PBEsol gives LGSe (LiGaSe2) (I-42d) a conduction-band effective mass of 0.23 m_0.

r2SCAN predicts that a neutral Mg vacancy (next to 6 Ag and 8 Mg) in Mg4Ag3 (R-3) (28-atom cell) (remark: doubtful: the result may have an error that comes from the set-up or the analysis) has an average outward breathing displacement of the defect's nearest neighbours of -0.045 Å.

rVV10 gives BiHg7O8 (P1) (middle pair) a calculated largest E_g near the Fermi energy of 0.334 eV and a calculated energy of the lowest unoccupied state relative to the highest occupied state of 0.334 eV.

BLYP+D3(BJ) predicts that the (100) Ca2RbCl5 surface (Immm) (10.5 Å film) has an ionization potential of 5.8 eV.

r2SCAN predicts that Pt-site Mo in cooperite (platinum monosulfide) (25% Mo) has a cell length c of 6.087 Å.

r2SCAN gives the (010) AuMgSr surface (Pnma) (6.7 Å film) an electron work function of 3.1 eV.

HSE06 gives Cu4Al4S4Te3Se (Pm) a theoretical density of 4.426 g cm⁻³, an avg. NN distance r_NN of 2.365 Å, a unit-cell parameter a of 6.833 Å, a unit cell dimension b of 8.020 Å, a cell length c of 6.867 Å and a lattice parameter β (conventional cell) of 108.4 degrees.

AM05 predicts that F-site Cl in MnSrF6 (R-3m) (1 in 24) has a M_tot per cell of 12 μB and a max. atomic spin moment m_s of 2.347 μB.

r2SCAN+rVV10 gives a neutral vacancy on the Ga sublattice (next to 4 Au and 6 Cu) in Ga4Cu7Au3 (P-1) (28-atom cell) an average DOS within approximately ±0.4 eV of the Fermi level of 0.300 states/eV per atom.

HSEsol gives LaYbS3 (Cmcm) (remark: 4f levels left out) a calculated bandgap of 1.5 eV. Experimentally, LaYbS3 (Pnma) has a band gap of 1.6 eV (diffuse reflectance).

TASK predicts that a sheet of NiCl2 (P63mc) (1 layer) (remark: doubtful) has a conduction-band effective mass of 2.11 m_0.

PET-OMat-S (machine-learned potential) gives BiIrZr6Sb (P-6) a volume of 22 Å3/atom.

rVV10 predicts that an atomically thin sheet of Bi2S2Se (R-3m) (1 layer) has a cleaving energy of 0.4 J m-2.

HSE06+D3(BJ) gives Te substituting for S (next to 2 Mo and 1 V) in ZrMo2VS8 (Pmm2) (1 in 16) an average DOS within approximately ±0.4 eV of the Fermi level of 0.303 states/eV per atom.

HSE06 gives Si-site P (site 2 of 5) in Ge6Si5C (Pm) (1 in 10) a ΔE_sub of 0.2 eV.

optPBE-vdW gives the (110) Al5NiPt2Ru2 surface (P4/mmm) (4.3 Å film) (remark: doubtful: it includes the strain energy of another functional's geometry) a surface energy of 1.8 J m-2.

LDA predicts that Cu-site Ge in AlCuPt2 (P4/mmm) (1 in 8) has an average DOS within approximately ±0.4 eV of the Fermi level of 0.235 states/eV per atom.

r2SCAN+rVV10 predicts that Hg2CuBS4 (I-4) has a volume of 19 Å3/atom.

r2SCAN gives Ge-site Ta in half-Heusler PtTiGe (F-43m) (1 in 8) a unit-cell parameter a of 5.990 Å, a mean dopant-site bond length (CN = 4) of 2.554 Å and a change in cell volume per atom of 2.194 %.

PET-MAD-S 1.6+D3(BJ) (machine-learned potential) predicts that Mg2SbAs3 (Cmc21) has a volume of 27 Å3/atom.

PBEsol gives the (100) surface of TiAl3N4 (I4/mmm) (4.1 Å film) an electron work function of 2.3 eV.

HSE06 predicts that Al2GaInN4 (C2/m) has a calculated largest E_g near the Fermi energy of 3.380 eV and a calculated energy of the lowest unoccupied state relative to the highest occupied state of 3.380 eV.

PBEsol gives a neutral vacancy on the Te sublattice in a sheet of Mo2NbSe4Te2 (27-atom cell) an average DOS within approximately ±0.4 eV of the Fermi level of 0.463 states/eV per atom.

r2SCAN gives the (010) RuCs4O4 surface (C2/m) (9.9 Å film) a surface energy of 0.5 J m-2.